Computed values

formula, space group, case, method, remark, result, lab value
free pair of neutral magnesium and gallium atoms, -, "lowest electronic state found, relative to the separate atoms", scalar-relativistic LDA, not checked against measurements, two-body interaction energy at 1.8 Å separation 3.138 eV; two-body interaction energy at 2 Å separation 1.067 eV; two-body interaction energy at 2.2 Å separation -0.014 eV; two-body interaction energy at 2.4 Å separation -0.529 eV; two-body interaction energy at 2.6 Å separation -0.727 eV, -
"CO on δ-Ni2Si(100), Ni-terminated, in the b < a < c axis setting", -, -, rev-vdW-DF2, -, minimum bond length from adsorbed-species carbon to surface nickel 1.77 angstrom; d(C–O) in the adsorbate 1.15 angstrom, -
CuNiSb2, P-3m1, -, PBEsol, -, lattice parameter along the a axis 4.044 angstrom; unit-cell parameter c 5.049 angstrom, "a = 4.057, c = 5.134 Å (300 K, synchrotron powder XRD)"
reaction hfac* → CF2C(O)CHC(CF3)O* + F* on Al-terminated θ-CuAl2(001), -, hfac: hexafluoroacetylacetonate, RPBE//rev-vdW-DF2, not checked against measurements; the surface itself rearranges, reaction energy for separately adsorbed reactants and products -1.77 eV, -